Cu2SiSe2Te (Imm2), keeping the Cu2GeSe2Te lattice / GGA-PBEsol (remark: doubtful: the gap is so narrow that the bands may be crossed or inverted) / calculated smallest direct gap: 0.090 eV
orthorhombic ZnGeN2 (Pna21), +2.25% biaxial strain in the (001) plane / GGA-PBEsol / calculated smallest direct gap: 1.638 eV; vs experiment: unstrained ZnGeN2 (Pna21): band gap 3.42 eV (powder)
Ba4Mg3ZnGe4 (I-42m) / HSE / density of states within about 0.4 eV of the Fermi level: 0.087 states/eV per atom / highest zone-centre vibration of the computed cell: 264.5 cm⁻¹ / energy of mixing from BaMgGe and BaZnGe in the P4/nmm structure: 5.834 meV/atom
Y3Pd2Ga (P4/mmm) / r²SCAN (remark: doubtful) / resistivity from phonons at 300 K (along c): 32.02 μΩ cm
Sr3InO (Pm-3m) / BEEF-vdW (remark: without LO-TO splitting) / highest zone-center phonon frequency: 215 cm-1
Al3SbS4Se2 (Cm) / r²SCAN / lowest optical phonon at the zone centre (negative if imaginary): 45.55 cm⁻¹
Ba2GaO3Cl (P4/nmm) / r²SCAN / static dielectric constant: 16.7
Ba4PdPt3Te4 (C2) / SevenNet-l3i5 (machine-learned potential) / transverse speed of sound in a polycrystal: 1.594 km/s / elastic Debye temperature: 171.5 K
Sn4SSe2Te (R3m) / r²SCAN / formation energy: -0.37 eV/atom
Zr2CoSi2 (C2/m), uniaxial ε_[010] = +1.6%, ε_⊥ = 0 / PET-MAD-S 1.6 (machine-learned potential) / lowest optical phonon at the zone centre (negative if imaginary): 118.2 cm⁻¹
HfTi3Zn2 (P-3m1) / r2SCAN-L / density of states within about 0.2 eV of the Fermi level: 1.021 states/eV per atom / spin polarisation near the Fermi level: -18.34 % / largest spin moment on one atom: 0.922 μB
InSbS4 (I-4) / GGA-PBEsol / bulk modulus: 13 GPa
TaPt2 (Cmcm) / r²SCAN (remark: without LO-TO splitting) / highest zone-center phonon frequency: 181 cm-1
Ti2VSi2 (P4/mbm) / HSE / volume: 14.2 Å³/atom
Li4BaAs2 (R-3m) / DFT-LDA (remark: doubtful: it includes the strain energy of another functional's geometry) / formation energy: -0.88 eV/atom
MgZr3 (I4/mmm), +0.75% biaxial strain in the (001) plane / r²SCAN (remark: without LO-TO splitting) / highest zone-center phonon frequency: 263 cm-1
NiAu2CuSn2 (Immm) / HSE / lowest optical phonon at the zone centre (negative if imaginary): 47.26 cm⁻¹
Mg2CdZnO4 (Cm) / r2SCAN+D3(BJ)-ATM / calculated band gap: 1.92 eV
Li2CdSiSe3Te (Cm) / r²SCAN / mean distance from Se to its 4 nearest neighbours: 2.515 Å
Zr2SSeTe2 (P3m1), +0.8% uniaxial strain along [11-20] / HSE06+D3(BJ) / volume: 25.4 Å³/atom
NaFeO6Br (P312) / r²SCAN / formation energy: -0.61 eV/atom
TaNbAl (I4mm) / HSE / calculated band gap: 0.00 eV
MgInBi (F-43m) / HSE (remark: doubtful: the gap is so narrow that the bands may be crossed or inverted) / calculated band gap: 0.02 eV
Ta2NbMo2Rh (I4/mmm) / PET-MAD-S 1.6 (machine-learned potential) / formation energy: -0.33 eV/atom